{"formula": "SnSi₇C₈", "sg": "No. 160", "xc": "PBE+D3", "average electron effective mass [m₀]": 0.44}
{"formula": "Li₆SiWTe₈", "sg": "No. 111", "case": "-1.6% biaxial strain in the (001) plane", "xc": "r²SCAN+rVV10", "ΔE vs. the undeformed cell [meV atom⁻¹]": 1.106, "mean in-plane stress (negative in compression) [GPa]": -0.347}
{"formula": "Sn₅SiGe₆", "sg": "No. 156", "case": "+2% biaxial strain in the (11-20) plane", "xc": "PET-OMat-S (machine-learned potential)", "V/N [Å³ per atom]": 29}
{"formula": "cadmium gallium tin oxide Cd₃Ga₂SnO₈", "sg": "No. 8", "case": "+2.4% biaxial strain in the (001) plane, other dimensions held", "xc": "PBE+D3(BJ)", "remark": "doubtful", "directionally averaged hole effective mass (harmonic mean) [m₀]": 1.726}
{"formula": "GeTiO3", "sg": "R-3", "case": "-2% biaxial strain in the (0001) plane", "xc": "MS2", "directionally averaged hole effective mass (harmonic mean) [m₀]": 0.576}
{"formula": "alpha-PbO2-type germania", "sg": "No. 60", "observed": "GeO2 (amorphous): optical gap 5.63 eV", "xc": "RPBE", "calculated energy gap [eV]": 1.5}
{"formula": "La₂Si₂O₇ (lanthanum disilicate)", "sg": "No. 11", "case": "+0.5% biaxial strain in the (001) plane", "observed": "unstrained La2Si2O7 (P-1): volume 13.17 Å³/atom (diffraction)", "xc": "PET-OMat-S (machine-learned potential)", "V/N [Å³ per atom]": 15}
{"formula": "W2TiRuO8", "sg": "Pm", "case": "+0.5% biaxial strain in the (001) plane", "xc": "GGA-PBE", "maximum distance from W to its first-shell neighbors [Å]": 2.082, "strain perpendicular to the (001) plane [%]": -0.600}